Calculated properties

BEEF-vdW gives a substitutional copper impurity at the silver site in AgC4N3 (space group Ima2, orthorhombic) (1/4 substitution) (remark: doubtful: it relaxed to a cell whose proportions differ from the given one's by over 8%) a substitution energy of -0.40 eV.

PET-OMat-S (machine-learned potential) predicts that a substitutional gallium impurity at the mercury site (site 3 of 4) in Hg4Zn3Se2Te5 (space group Cm, monoclinic) (1/12 substitution) has a substitution energy of -0.52 eV.

DFT-PBEsol gives the neutral strontium vacancy in Sr2FeAs2O6 (space group C2/m, monoclinic) (33-atom host supercell) a net spin moment of the cell of 14 μB and a largest spin moment on one atom of 3.781 μB.

evGW0@r2SCAN gives a substitutional lead impurity at the scandium site in K3ScCl6 (space group R-3, rhombohedral) (1/4 substitution) a theoretical widest gap near the Fermi level of 4.111 eV and a theoretical gap between filled and empty levels of 2.464 eV.

DFT-r2SCAN predicts that the (110) surface of zircon-type YCrO4 (film thickness 7.5 Å) has a density of states within about 0.2 eV of the Fermi level of 0.321 states/eV per atom, a spin polarisation near the Fermi level of 100 % and a largest spin moment on one atom of 1.730 μB.

DFT-r2SCAN predicts that a substitutional aluminum impurity at the germanium site (site 2 of 3) in ZrNi6Ge6 (space group P-31m, trigonal) (1/18 substitution) has a substitution energy of -0.83 eV.

HSE12 gives the (110) surface of Ti4MoCo3 (space group P4/mmm, tetragonal) (film thickness 10.7 Å) a theoretical band gap of 0.00 eV.

WC predicts that the (10-11) surface of MgHfO3 (space group R-3, rhombohedral) (film thickness 17.5 Å) (remark: doubtful: it includes the strain energy of another functional's geometry) has a surface energy of 1.70 J/m².

RS-DDH predicts that a substitutional vanadium impurity at the tantalum site in Ta2SnO6 (space group C2/c, monoclinic) (1/8 substitution) has a theoretical widest gap near the Fermi level of 2.333 eV and a theoretical gap between filled and empty levels of 2.333 eV.

DFT-PBEsol gives the (010) surface of ZnGePAs (space group Cc, monoclinic) (film thickness 7.8 Å) an ionization energy of 5.14 eV.

DFT-HSE06 gives the (110) surface of MnRhCoZn (space group F-43m) (4.1 Å film) a magnetic moment of 1.67 μB per atom.

DFT-PBEsol predicts that Ca2Cu4GeAs3 (space group P-4m2) has a volume of 17.0 Å³ per atom.

DFT-r2SCAN predicts that a substitutional silicon impurity at the platinum site in L10 CoPt (space group P4/mmm, tetragonal) (1/16 substitution) has a substitution energy of -0.24 eV.

SevenNet-l3i5 (machine-learned potential) gives a substitutional tellurium impurity at the selenium site in Pd3Se4 (space group I4_1/amd, tetragonal) (1/16 substitution) a substitution energy of -0.04 eV.

DFT-r2SCAN gives the neutral tin vacancy (site 3 of 3) in Ba2AgZn3Sn4 (space group P-4m2, tetragonal) (vs. pure elements, 30 atoms/cell) a formation energy of 1.87 eV.

DFT (LDA) gives Sc7BiTe2Se2 (space group P1) (far pair) (remark: doubtful: it includes the strain energy of another functional's geometry) an interaction energy of the pair (negative for attraction) of -2.156 eV.

DFT-HSE06 gives a substitutional vanadium impurity at the tin site in BaAu2SnS4 (space group C222_1, orthorhombic) (1/4 substitution) a theoretical widest gap near the Fermi level of 1.467 eV, a theoretical gap between filled and empty levels of 1.467 eV, a net spin moment of the cell of 1 μB and a largest spin moment on one atom of 1.047 μB.

DFT-HSE06 gives a substitutional antimony impurity at the copper site (site 2 of 2) in famatinite-type Cu3AsSe4 (1/12 substitution) a substitution energy of 1.65 eV.

DFT-r2SCAN gives Nb4Ag3AuIn4 (space group Imm2) a density of 9.930 g/cm³, a mean distance to the nearest neighbour of 2.777 Å, a lattice constant a of 4.662 Å, a lattice constant b of 12.00 Å, a lattice constant c of 8.082 Å and a mean distance from Au to its 11 nearest neighbours of 2.966 Å.

DFT-r2SCAN predicts that the neutral barium vacancy in Ba2LuBiO6 (space group C2/m, monoclinic) (30-atom host supercell) has a mean outward shift of the defect site's first shell of neighbours of 0.115 Å and a largest shift of a host atom of 0.276 Å.

DFT-PBEsol predicts that the neutral silicon vacancy in MgY2SiO6 (space group R-3, rhombohedral) (vs. pure elements, 40 atoms/cell) has a formation energy of 14.48 eV.

DFT-PBEsol gives RhPt2Ni2Al5 (space group P4/mmm, tetragonal) a formation energy of -0.85 eV per atom.

DFT-r2SCAN gives the (10-10) surface of Y3Pt2AuZn3 (space group P-62m, hexagonal) (film thickness 6.3 Å) a density of states within about 0.2 eV of the Fermi level of 0.619 states/eV per atom.

DFT-r2SCAN predicts that UCuSb (space group P6_3/mmc, hexagonal) has a density of states within about 0.4 eV of the Fermi level of 0.863 states/eV per atom, a spin polarisation near the Fermi level of 41.55 % and a largest spin moment on one atom of 2.561 μB.

r2SCAN+SOC gives Nb substituting for Ti (site 1 of 3) in Ti3Ta4VC4 (space group P3m1) (1 in 12) (remark: doubtful: it includes the strain energy of another functional's geometry) a substitution energy of 0.08 eV.

DFT-HSE06 predicts that the (100) surface of NaAgF2 (space group C2/m) (13.6 Å film) has a surface energy of 0.17 J/m².

DFT-HSE06 gives MoWO3 (space group R3c, rhombohedral) a theoretical band gap of 0.00 eV.

DFT-r2SCAN predicts that a substitutional tin impurity at the zirconium site (next to 6 N) in Hf2Zr2CN3 (space group P3m1, trigonal) (1/8 substitution) has a substitution energy of 6.67 eV.

DFT-HSE06 gives In4GaN5 (space group Imm2, orthorhombic) a theoretical smallest direct gap of 0.806 eV. Experiment gives Ga0.2In0.8N (alloy, P63mc) a band gap of 0.98 eV (film, 10 K, photoluminescence).

PET-OMat-S (machine-learned potential) gives V2TaNbO8 (space group Immm, orthorhombic) a volume of 11.6 Å³ per atom.

DFT-HSE06 predicts that Si substituting for Al (12-fold site) in TiPtAl5 (space group P4/mmm) (1 in 20) has a substitution energy of 0.73 eV.

LAK predicts that the neutral germanium vacancy (next to 1 Ge and 3 Si) in GeSi2 (space group Amm2, orthorhombic) (36-atom supercell, Ge-rich conditions) (remark: doubtful: it includes the strain energy of another functional's geometry) has a formation energy of 4.11 eV.